Computed values

formula; space group; case; functional; mean atomic volume [Å^3/atom]; experiment
Cd₂STe; P4̄m2; (001) biaxial strain, ε = +0.75%; PBEsol; 29; -
wurtzite GaN; P63mc; -; GFN1-xTB (tight binding); 13; volume 11.52 Å³/atom (diffraction)
A15 V₃Ir; -; -; PBEsol; 13; volume 13.70 Å³/atom (diffraction)
B2 CuZn; -; under 4 GPa pressure; RPBE; 13; CuZn (Pm-3m) at ambient pressure: volume 12.77 Å³/atom (diffraction)
AgCuSn₃; P3m1; -; PBEsol; 22; -
NaCl-type AgCl; -; -; optB88-vdW; 22; volume 21.33 Å³/atom (diffraction)
Al3NP2; P3m1; -1.6% biaxial strain in the (11-20) plane; r2SCAN; 17; -
NaCl-type LaSe; -; -; PET-OMAD-S (machine-learned potential); 27; volume 27.60 Å³/atom (diffraction)
HfSiC₂; P3m1; uniaxially strained by +1% along [11̄00]; PBE; 13; -
wurtzite CdS; -; -; PBE; 26; volume 25.12 Å³/atom (diffraction)
TiAlRu₂; P4/mmm; -; r2SCAN; 14; -
rock-salt HfN; Fm-3m; -2.4% biaxial strain in the (110) plane; PBE; 11; unstrained HfN (Fm-3m): volume 11.53 Å³/atom (diffraction)
Al₂PAs; R3̄m; -; PBEsol; 17; -
InBN₂; P4̄m2; -; optB88-vdW; 10; -
hcp Mg; P63/mmc; at 0.5 GPa; MEAM (force field); 23; Mg (P63/mmc) at ambient pressure: volume 23.24 Å³/atom (diffraction)
YLuP2O8; I-4m2; -; PBE; 12; -
zincite (ZnO); -; -; revPBE; 13; volume 11.90 Å³/atom (293 K, diffraction)
cubic GaP; -; under 4 GPa pressure; GFN1-xTB (tight binding); 21; GaP (F-43m) at ambient pressure: volume 20.24 Å³/atom (diffraction)
wurtzite SiC; -; (0001) biaxial strain, ε = +1%; PBEsol; 11; unstrained SiC (P63mc): volume 10.34 Å³/atom (diffraction)
CsCl-type RhAl; -; -; rev-vdW-DF2; 13; -
B2 ScAg; -; -; AM05; 19; volume 19.86 Å³/atom (diffraction)
RbYS₂; R3̄m; -; PET-OMAD-S (machine-learned potential); 26; volume 26.95 Å³/atom (302 K, diffraction)
Y₂LuB₆; R3̄m; -; PBEsol; 12; -
θ-TaN; P6̄m2; -; PBE; 11; volume 10.78 Å³/atom (diffraction)